{"compound": "Sr2Si5N8", "space_group": "Pmn21", "method": "AM05", "lattice constant a [Å]": 5.709, "lattice parameter b [Å]": 6.845, "unit cell dimension c [Å]": 9.344}
{"compound": "Ba2BiInSe5", "space_group": "Cmc21", "lab value": "a = 4.328, b = 19.117, c = 13.181 Å (293 K, diffraction, on the paper's own axes)", "method": "MS2", "lattice constant a [Å]": 4.330, "lattice parameter b [Å]": 19.232, "unit cell dimension c [Å]": 13.222}
{"compound": "skutterudite IrSb3", "lab value": "a = 9.253 Å (skutterudite, 298 K)", "method": "BEEF-vdW", "lattice constant a [Å]": 9.457}
{"compound": "CuSiO3·H2O", "space_group": "R-3", "lab value": "a = 14.61, c = 7.8 Å (dioptase (phenacite type), 298 K, X-ray diffraction)", "method": "PBE+D3", "lattice constant a [Å]": 14.648, "unit cell dimension c [Å]": 7.788}
{"compound": "La5Si3 (lanthanum silicide)", "space_group": "I4/mcm", "lab value": "a = 7.95, c = 14.04 Å (Cr5B3 type)", "method": "B3LYP", "lattice constant a [Å]": 8.118, "unit cell dimension c [Å]": 14.291}
{"compound": "CsGdCdSe3 (cesium gadolinium cadmium selenide)", "space_group": "Cmcm", "lab value": "a = 4.278, b = 15.832, c = 11.155 Å (153 K, diffraction, on the paper's own axes)", "method": "LAK", "lattice constant a [Å]": 4.376, "lattice parameter b [Å]": 16.139, "unit cell dimension c [Å]": 11.406}
{"compound": "orthorhombic InLaO3", "lab value": "a = 5.933, b = 8.22, c = 5.712 Å (powder XRD, on the paper's own axes)", "method": "rev-vdW-DF2", "lattice constant a [Å]": 5.980, "lattice parameter b [Å]": 8.263, "unit cell dimension c [Å]": 5.736}
{"compound": "cubic perovskite BaLiF3", "lab value": "a = 3.995 Å", "method": "LDA", "lattice constant a [Å]": 3.888}
{"compound": "LaSbS2Br2", "space_group": "P21/c", "method": "optB86b-vdW", "lattice constant a [Å]": 8.779, "lattice parameter b [Å]": 9.197, "unit cell dimension c [Å]": 17.071, "β angle [°]": 104.54}
{"compound": "Na2Ti6O13", "space_group": "C2/m", "method": "AM05", "lattice constant a [Å]": 15.126, "lattice parameter b [Å]": 3.730, "unit cell dimension c [Å]": 9.174, "β angle [°]": 99.08}
{"compound": "K2Mo3O10 (potassium molybdenum oxide)", "space_group": "C2/c", "method": "BLYP", "lattice constant a [Å]": 14.444, "lattice parameter b [Å]": 9.006, "unit cell dimension c [Å]": 8.757, "β angle [°]": 97.81}
{"compound": "CsCl-type TmAu", "space_group": "Pm-3m", "lab value": "a = 3.52 Å (diffraction)", "method": "AM05", "lattice constant a [Å]": 3.497}
{"compound": "LaNiC2 (lanthanum nickel carbide)", "space_group": "Amm2", "lab value": "a = 3.96, b = 4.564, c = 6.203 Å (orthorhombic Amm2, powder XRD, on the paper's own axes)", "method": "r2SCAN+D3", "lattice constant a [Å]": 3.987, "lattice parameter b [Å]": 4.523, "unit cell dimension c [Å]": 6.093}
{"compound": "Hg3AsS4Cl", "space_group": "P63mc", "lab value": "a = 7.451, c = 9.003 Å (hexagonal)", "method": "rev-vdW-DF2", "lattice constant a [Å]": 7.537, "unit cell dimension c [Å]": 8.968}
{"compound": "tetragonal AuCsBr3 perovskite", "lab value": "a = 7.787 Å (tetragonal distorted perovskite, single crystal, 298 K, single-crystal X-ray diffraction)", "method": "rVV10", "lattice constant a [Å]": 7.777, "unit cell dimension c [Å]": 11.372}
{"compound": "V2CAs", "space_group": "P63/mmc", "lab value": "a = 3.11, c = 11.3 Å (MAX phase)", "method": "PBEsol", "lattice constant a [Å]": 3.070, "unit cell dimension c [Å]": 11.292}